DFT results

1. germanium (Ge) in P-3m1, substitutional vanadium atom, 1 of 36 replaced: r²SCAN+D3(BJ) (remark: doubtful: the moment doesn't fit the electron count, so bands are partly filled on this k-mesh) calculated largest energy gap near the Fermi level 0.301 eV, calculated HOMO-LUMO energy gap ΔE$_{HL}$ 0.000 eV
2. AgBSe$_{2}$, 2D form: HSE06 calculated largest energy gap near the Fermi level 2.432 eV, calculated HOMO-LUMO energy gap ΔE$_{HL}$ 2.432 eV
3. Ba$_{5}$Sb$_{4}$ in P2$_{1}$/c, lead-for-antimony substitution (7-fold site), 1 of 16 replaced: HSE06 calculated largest energy gap near the Fermi level 0.605 eV, calculated HOMO-LUMO energy gap ΔE$_{HL}$ 0.605 eV, total magnetic moment per cell 1 Bohr magnetons
4. HfSn2S2Se4 in P3m1, P substituting for S (next to 3 Hf), 1 in 8: CAM-B3LYP (remark: doubtful: a missing or small moment may come from starting with too little spin, or none) calculated largest energy gap near the Fermi level 1.492 eV, total magnetic moment per cell 0.000 Bohr magnetons, largest local magnetic moment (spin contribution) 0.000 Bohr magnetons
5. Mo4S2Se3Te3 in P1, neutral Te-on-S antisite (site 2 of 2), 24-atom cell: r²SCAN+rVV10 calculated largest energy gap near the Fermi level 0.815 eV, calculated HOMO-LUMO energy gap ΔE$_{HL}$ 0.815 eV
6. CoBaP$_{2}$O$_{7}$ in P-1, germanium-for-phosphorus substitution (site 1 of 2), 1 of 12 replaced: HSE06 (remark: doubtful) calculated largest energy gap near the Fermi level 2.102 eV
7. ZnNaSeH in R-3m, gold-for-zinc substitution, 1 of 8 replaced: r²SCAN calculated largest energy gap near the Fermi level 2.138 eV, calculated HOMO-LUMO energy gap ΔE$_{HL}$ 0.000 eV
8. Y3Ag4InS8 in C2/m, Cu substituting for Ag (site 1 of 3), 1 in 8: r²SCAN0 calculated largest energy gap near the Fermi level 2.892 eV, calculated HOMO-LUMO energy gap ΔE$_{HL}$ 2.892 eV
9. CoAuNa$_{2}$O$_{4}$ in Amm2: HSEsol (remark: not the ground state) calculated largest energy gap near the Fermi level 3.062 eV, calculated HOMO-LUMO energy gap ΔE$_{HL}$ 3.062 eV, largest local magnetic moment (spin contribution) 1.732 Bohr magnetons
10. Sn$_{3}$Pb$_{4}$S$_{7}$ in C2, silver-for-lead substitution (site 3 of 4), 1 of 8 replaced: HSE06 calculated largest energy gap near the Fermi level 0.233 eV, calculated HOMO-LUMO energy gap ΔE$_{HL}$ 0.000 eV
11. wolframite-type scandium niobate, tantalum-for-scandium substitution, 1 of 4 replaced: DD-r²SCANH calculated largest energy gap near the Fermi level 3.282 eV, calculated HOMO-LUMO energy gap ΔE$_{HL}$ 2.030 eV, total magnetic moment per cell 2 Bohr magnetons, largest local magnetic moment (spin contribution) 0.541 Bohr magnetons [lab value: undoped ScNbO4 (monoclinic wolframite-type, P2/c): band gap 4.8 eV (powder, UV-vis diffuse reflectance)]
12. GaIn$_{5}$As$_{6}$ in P3m1: r²SCAN0 calculated largest energy gap near the Fermi level 1.211 eV, calculated HOMO-LUMO energy gap ΔE$_{HL}$ 1.211 eV
13. ilmenite-type zinc metatitanate in R-3: DD-r²SCANH calculated largest energy gap near the Fermi level 5.358 eV, calculated HOMO-LUMO energy gap ΔE$_{HL}$ 5.358 eV [lab value: band gap 3.06 eV]
14. Sn$_{3}$GeSi$_{6}$ in Cm: HSE06 calculated largest energy gap near the Fermi level 0.414 eV, calculated HOMO-LUMO energy gap ΔE$_{HL}$ 0.414 eV
15. Ba2TiSe4 in P21/m, neutral Ba vacancy (11-fold site), 28-atom cell: HSEsol calculated largest energy gap near the Fermi level 2.216 eV, calculated HOMO-LUMO energy gap ΔE$_{HL}$ 0.175 eV, total magnetic moment per cell 2 Bohr magnetons, largest local magnetic moment (spin contribution) 0.313 Bohr magnetons
16. KBa2TlI6 in R3, Na substituting for Ba (site 1 of 2), 1 in 8: CAM-B3LYP calculated largest energy gap near the Fermi level 4.204 eV, calculated HOMO-LUMO energy gap ΔE$_{HL}$ 3.085 eV, total magnetic moment per cell 1 Bohr magnetons, largest local magnetic moment (spin contribution) 0.261 Bohr magnetons